First-principles data

ordered Zr₀.₂₅Ti₀.₇₅WSi₂ in Pm, No. 6, under uniaxial strain of -1.5% in the [100] direction by PBE -> magnetization M 0.00 μB/atom
GaMnTe₂I in P2/m, No. 10 by PBE -> magnetization M 0.00 μB/atom
monoclinic MnCoLa₂O₆ by r²SCAN -> magnetization M 0.60 μB/atom; vs observed: saturation moment per atom 0.568 μB (powder, 5 K, vibrating-sample magnetometry at 5 T)
alpha-VSr₂O₄ in I4/mmm, No. 139 by PBEsol -> magnetization M 0.11 μB/atom
FeTlO₃ in R3̄c, No. 167 by WC -> magnetization M 0.61 μB/atom
NiCo₃Fe₄ in Cmmm, No. 65, uniaxially strained by +1.5% along [010], zero transverse strain by PBEsol -> magnetization M 2.16 μB/atom
NiCoBr₄, sheet by vdW-DF-cx -> magnetization M 0.82 μB/atom
CoPt3Cu2 in P3m1 by revPBE -> magnetization M 0.38 μB/atom
MnS in R3̄m, No. 166, under biaxial strain of -0.8% in the (0001) plane by PBE -> magnetization M 0.00 μB/atom
CoNi2Cu2 in I4/mmm by PBE -> magnetization M 0.49 μB/atom
Zn₂VLa in P4/mmm, No. 123, in the LaMnZn₂ lattice by RPBE -> magnetization M 0.40 μB/atom
AlMn₂La₇ in P4/mbm, No. 127 by PBE -> magnetization M 0.45 μB/atom
Ni₉PtFePd in P4mm, No. 99 by PBEsol -> magnetization M 0.78 μB/atom
FeCo in R3̄m, No. 166, CuPt-type before relaxation by PBE -> magnetization M 2.07 μB/atom; vs observed: FeCo (CsCl type (B2), Pm-3m): saturation moment per atom 2.35 μB (atomically ordered)
Co₃Fe₃S₈ in R3̄m, No. 166, under biaxial strain of +3% in the (0001) plane by WC -> magnetization M 0.24 μB/atom
NiLiGe₃O₈ in Pc, No. 7 by r²SCAN -> magnetization M 0.00 μB/atom